First-principles data

tetragonal Ba2CuWO6 (space group I4/mmm), neutral O vacancy (VO) (6-fold site), 30-atom cell; HISS (remark: doubtful); calculated widest gap near the Fermi level 1.931 eV
triclinic GeSi13 (space group P1), neutral Ge on the Si site (GeSi) (site 4 of 7), 42-atom cell; DD-PBE0; calculated widest gap near the Fermi level 0.954 eV; calculated gap between filled and empty levels 0.954 eV
HfTaS3Se, Nb at the Ta position (NbTa) in a sheet, 1 in 6; HSE06; calculated widest gap near the Fermi level 0.371 eV
orthorhombic ordered Cd0.875Zn0.125S (space group Amm2), Se at the S position (SeS) (site 1 of 6), 1 in 16; DD-r2SCANH; calculated widest gap near the Fermi level 2.630 eV; calculated gap between filled and empty levels 2.630 eV
monoclinic BaAgAuSnSe4 (space group C2), neutral Ag vacancy (VAg), 32-atom cell; r2SCAN; calculated widest gap near the Fermi level 0.670 eV; calculated gap between filled and empty levels 0.000 eV
tetragonal ordered MgSn0.5Si0.5P2 (space group I-4); HSE06; calculated widest gap near the Fermi level 2.330 eV; calculated gap between filled and empty levels 2.330 eV
monoclinic Sr3Ga2P4 (space group C2/c), In at the Ga position (InGa), 1 in 8; HSE06; calculated widest gap near the Fermi level 1.776 eV; calculated gap between filled and empty levels 1.776 eV
rhombohedral ordered Ga0.875Al0.125P0.5As0.5 (space group R3m); HSE06; calculated widest gap near the Fermi level 1.978 eV; calculated gap between filled and empty levels 1.978 eV
orthorhombic AgNCO (space group Cmcm), Na at the Ag position (NaAg), 25% Na; mTASK; calculated widest gap near the Fermi level 4.126 eV; calculated gap between filled and empty levels 4.126 eV; vs experiment: undoped AgNCO (Cmcm): optical gap = 4.0 eV (optical)
HfSnPt2S8 (space group Cm); HSE06+D3(BJ); calculated widest gap near the Fermi level 1.607 eV; calculated gap between filled and empty levels 1.607 eV
tetragonal SbVO4 (space group I41md), neutral vanadium vacancy (Vac_V), 24-atom cell; sX-LDA (remark: doubtful); calculated widest gap near the Fermi level 2.257 eV
monoclinic Rb2LaBiS4 (space group P2/m), neutral S vacancy (VS) (next to 1 Bi and 2 La), 32-atom cell; r2SCAN+D4; calculated widest gap near the Fermi level 1.182 eV; calculated gap between filled and empty levels 1.182 eV